Computed values

Compound	Symmetry	Case	expt.	Functional	Remark	Result
SbAsTe3	P2_1/m	on the lattice of BiAsTe3	-	HSE12	-	computed smallest direct gap 0.862 eV
Bi2RuFeO6	P4/mmm	-	-	r²SCAN	-	lattice constant a 5.582 Å; lattice constant c 3.903 Å; density 9.162 g/cm³; mean distance to the nearest neighbour 2.122 Å; shortest distance from Bi to its first shell of neighbours 2.775 Å; longest distance from Bi to its first shell of neighbours 2.791 Å
Pb2La2ZnW2O12	R-3	-	-	CHGNet 0.3.0 (machine-learned potential)	-	volume 14 Å³ per atom
FeCo2Ni2Pt	Amm2	Amm2 order with 71% unlike pairs	-	PBEsol+DMFT	-	largest lasting moment of a d shell in the paramagnet 2.527 μB; largest instantaneous moment of a d shell 2.766 μB
Na2I3Br	C2/m	-	-	GGA-PBEsol	doubtful	hole mass (harmonic mean over directions) 1.399 m_e
TiMnPd6	P4/mmm	-	-	r²SCAN	-	density of states within about 0.2 eV of the Fermi level 0.737 states/eV per atom; spin polarisation near the Fermi level -4.79 %; largest spin moment on one atom 4.188 μB
In3Ga2BSb6	P3m1	+1% biaxial strain in the (11-20) plane	-	r²SCAN	-	volume 31 Å³ per atom
TiSnVS6	P-31c	-	-	HSE	-	largest spin moment on one atom 1.415 μB
ordered VCoSi0.25Ge0.75	P-43m	-	-	GGA-PBEsol	-	computed smallest direct gap 0.949 eV
YInC3N6	Cm	-	-	PET-OMAD-S (machine-learned potential)	-	bulk modulus 98 GPa
Ti4Co3IrBi4	P-43m	-	-	r²SCAN	-	onset of strong absorption (10 per μm) 1.659 eV; reflectance at 589 nm 61.17 %; extinction coefficient at 589 nm 3.713; refractive index at 193 nm 1.592; extinction coefficient at 193 nm 2.207
tin(II) oxide	I4/m	-1.2% biaxial strain in the (100) plane	unstrained SnO (tetragonal, P4/nmm): density 6.45 g/cm³ (298 K)	r2SCAN+rVV10	-	lattice constant c 3.220 Å; density 5.328 g/cm³; mean distance to the nearest neighbour 2.105 Å; shortest distance from O to its first shell of neighbours 2.103 Å; longest distance from O to its first shell of neighbours 2.124 Å; strain normal to the (100) plane 1.171 %
CrIr2	Cm	-	-	GGA-PBEsol	-	lattice constant a 9.648 Å; lattice constant b 2.680 Å; lattice constant c 6.287 Å; density 18.35 g/cm³; mean distance to the nearest neighbour 2.563 Å; β of the conventional cell 103.7 °
Ta2TiSiC4	P3m1	-1% biaxial strain in the (10-10) plane	-	PBEsol+DMFT	-	largest lasting moment of a d shell in the paramagnet 0.113 μB; largest instantaneous moment of a d shell 1.479 μB; mass enhancement of the quasiparticles 1.046
C8H6BrN3O2	P-1	at 4 GPa	C8H6BrN3O2 (P-1) at ambient pressure: volume 11.27 Å³/atom (298 K, diffraction)	rVV10	-	volume 9 Å³ per atom
IrGa2	Fm-3m	-	-	r²SCAN	-	density 10.84 g/cm³; mean distance to the nearest neighbour 2.546 Å; lattice constant a 5.879 Å; mean distance from the Ga site to its 4 nearest neighbours 2.546 Å
In3GaAl2As6	Cm	-	-	GGA-PBEsol	-	hole mass (harmonic mean over directions) 0.078 m_e; shear modulus (Hill average) 32.88 GPa; Young's modulus (Hill average) 84.21 GPa; median energy of the optical transitions 3.437 eV; Poisson's ratio (Hill average) 0.280
CsAgO2	Cmcm	-	-	GW (G₀W₀@HSE06)	-	computed smallest direct gap 4.204 eV
PtRu	R-3m	-	-	WC	-	density of states within about 0.2 eV of the Fermi level 1.417 states/eV per atom; mean Fermi velocity 4.335 10⁵ m/s
Ga2Al4As5P	P3m1	-	-	GFN1-xTB (tight binding)	-	bulk modulus 65 GPa
Y2Mn3CoGe4	P-4m2	-	-	PET-OMat-S (machine-learned potential)	-	shear modulus (Hill average) 54.91 GPa; Young's modulus (Hill average) 140.2 GPa; elastic constant C11 159.1 GPa; elastic constant C12 79.11 GPa; elastic constant C13 76.12 GPa; elastic constant C33 162.6 GPa
TiCoNiAl	P42/mmc	-	-	EAM (force field)	-	energy relative to the F-43m order -14.06 meV/atom
BaMg2Au2	I4/mmm	+1.5% uniaxial strain along [001]	-	HSE	-	computed band gap 0.0 eV
LiScNiSi	F-43m	-	-	GGA-PBEsol	-	lowest optical phonon at the zone centre (negative if imaginary) 218.0 cm⁻¹
ordered Mg0.4Zn0.6S0.4Se0.6	Imm2	-	-	HSE	-	computed band gap 3.0 eV
InTa3Bi5	P6/mmm	-2% biaxial strain in the (10-10) plane	-	MGGAC	-	density of states within about 0.2 eV of the Fermi level 0.517 states/eV per atom
Zr2MnIr2CuAl2	Fmm2	+1.5% biaxial strain in the (100) plane	-	GGA-PBEsol	-	density of states within about 0.4 eV of the Fermi level 0.535 states/eV per atom; energy relative to the unstrained cell 6.164 meV/atom; mean in-plane stress, positive in tension 4.422 GPa
PbBi2Ta2O9	I4/mmm	-	-	WC	-	mean electron mass 0.46 electron masses
HfTa2SiC4	P3m1	-	-	HSE	-	computed band gap 0.0 eV
Ba2ScBiO6	Fm-3m	-	-	HSE	-	computed band gap 3.4 eV
Co7GeSi6	P4/mmm	-	-	BEEF-vdW	-	density of states within about 0.4 eV of the Fermi level 0.597 states/eV per atom; spin polarisation near the Fermi level -30.20 %; largest spin moment on one atom 0.591 μB
ScNbCo4	F-43m	-	-	HSE	-	density of states within about 0.2 eV of the Fermi level 0.610 states/eV per atom